C6H14Mo2N2O8S4Zn (P21): calculated and measured properties

Volume: calculated: r2SCAN+rVV10 11.14 Å³/atom | measured: 11.39 Å³/atom (93 K, diffraction)